DFT results

K2VCl3F in Immm by PBEsol+DMFT (remark: not the ground state) → theoretical VBM–CBM gap 3.38 eV
Cs3TlF4 in R3m, -1% biaxial strain in the (0001) plane by HSE06 → lattice constant a 8.459 Å, c 10.51 Å, density 5.195 g/cc, avg. NN distance r_NN 2.713 Å, shortest Tl–neighbor distance in the first coordination shell 2.429 Å, d_max from Tl to its first coordination shell 2.429 Å
tetragonal palladium oxide, +1% uniaxial strain along [001] by LDA → volume 12.0 Å^3/atom [lab value: unstrained PdO (P42/mmc): volume = 12.23 Å³/atom (diffraction)]
cubic perovskite BaMoO3 in Pm-3m by HSEsol → lowest ω_opt(Γ) (< 0 if imaginary) 149.1 cm^-1
Ag2CdGeSeTe3 in Cm by r²SCAN → volume 30.7 Å^3/atom
In3GaAl2N6 in P3m1 by r2SCAN+D3(BJ)-ATM (remark: doubtful) → ε_s 10.7
Rb5ClI4 in Immm by PET-MAD-S 1.6 (machine-learned potential) → bulk modulus 11 GPa
ordered Sn0.25Si0.25Ge0.5 in R3m by GAM → volume 26.6 Å^3/atom
HfMoWO8 in P3m1 by rVV10 (remark: doubtful: it relaxed to a cell whose proportions differ from the given one's by over 8%) → formation energy -2.60 eV atom⁻¹
Ag2CuNbTe4 in P-42m by r²SCAN → volume 30.7 Å^3/atom
CsBrF6 in R-3m, +2.25% biaxial strain in the (11-20) plane, other dimensions held by PBEsol (remark: without LO-TO splitting) → maximum zone-center phonon frequency (no LO-TO splitting) 552 cm^-1 [lab value: unstrained CsBrF6 (R-3): highest zone-centre phonon = 562 cm⁻¹ (powder, Raman)]
CrFeCoGe in F-43m by PBEsol (remark: doubtful; without LO-TO splitting) → maximum zone-center phonon frequency (no LO-TO splitting) 272 cm^-1
Mn5Si in Cmmm, at 2 GPa by PBEsol+DMFT → largest paramagnetic-state d-shell local moment at long times 2.341 Bohr magnetons, highest instantaneous on-site magnetic moment of the d electrons 2.807 Bohr magnetons
Pb4SnSe2Te3 in R3m, -4.5% biaxial strain in the (0001) plane by GFN1-xTB (tight binding) (remark: without LO-TO splitting) → maximum zone-center phonon frequency (no LO-TO splitting) 213 cm^-1
RbSiH2 in C2, +2% biaxial strain in the (100) plane by HSE06 → theoretical VBM–CBM gap 2.87 eV
ScSbCr2O6 in R3 by r²SCAN (remark: not the ground state) → total magnetic moment per atom 0.60 μB/atom
NaCa2AlS4 in I-42m by DSH → theoretical lowest direct bandgap 5.434 eV
Ba3Lu2O7 in I4/mmm, at 6 GPa by HSE06 → density of states within about 0.4 eV of the Fermi energy 0.560 states/eV per atom
InGaAlP3 in Cm by HSE06 (remark: doubtful) → effective mass of electrons 0.34 m0
Cs2LiInF6 in P-3m1 by PBEsol → volume 18.2 Å^3/atom
Sm3YO4Br4 in I4mm by HSE06 (remark: doubtful: it relaxed to a cell whose proportions differ from the given one's by over 8%) → largest atomic spin magnetic moment 4.890 Bohr magnetons, alloy formation enthalpy from the P4/nmm parent compounds SmOBr and YOBr 1.314 meV per atom
ordered GaAs0.5Sb0.5 in Cm by r2SCAN+D4 → volume 25.3 Å^3/atom
CaF2-type nickel disilicide, +1% biaxial strain in the (001) plane by PBEsol → theoretical VBM–CBM gap 0.00 eV
MgHgS2 in C2/m, on the lattice of MgHgSe2 by evGW@r2SCAN → theoretical lowest direct bandgap 3.654 eV
InGa2AlO6 in R-3, at 2.5 GPa by HSEsol → theoretical lowest direct bandgap 4.618 eV
TaNb2Au6 in R-3m, at 4 GPa by LDA (VWN) → density of states within about 0.2 eV of the Fermi energy 0.294 states/eV per atom
MgCdZnO3 in P-3m1, -3% uniaxial strain along [0001] by r²SCAN → strain averaged over the two transverse directions 0.891 %
Ba2CaSbBr2Cl in P4/mmm by PET-OMAD-S (machine-learned potential) → lowest ω_opt(Γ) (< 0 if imaginary) -60.13 cm^-1
L12 PtNi3 in Pm-3m, +1% biaxial strain in the (001) plane by PBEsol+DMFT → largest paramagnetic-state d-shell local moment at long times 0.344 Bohr magnetons, highest instantaneous on-site magnetic moment of the d electrons 1.058 Bohr magnetons, mass enhancement m*/m 2.040
BaPdS2O6 in C2/c by MACE-MPA-0 (machine-learned potential) → Hill-averaged shear modulus G_H 16.80 GPa, E_VRH 43.52 GPa, polycrystalline Poisson's ratio ν (Hill average) 0.295, longitudinal acoustic velocity (polycrystalline average) 3.904 km s⁻¹, aggregate shear-wave velocity V_S 2.103 km s⁻¹, θ_D from elastic constants 268.4 K
Ca2Al3 in Immm by LDA (VWN) → density of states within about 0.2 eV of the Fermi energy 0.638 states/eV per atom
Cu2CdSnTe4 in I-42m by GW (G0W0@r2SCAN) → theoretical lowest direct bandgap 0.287 eV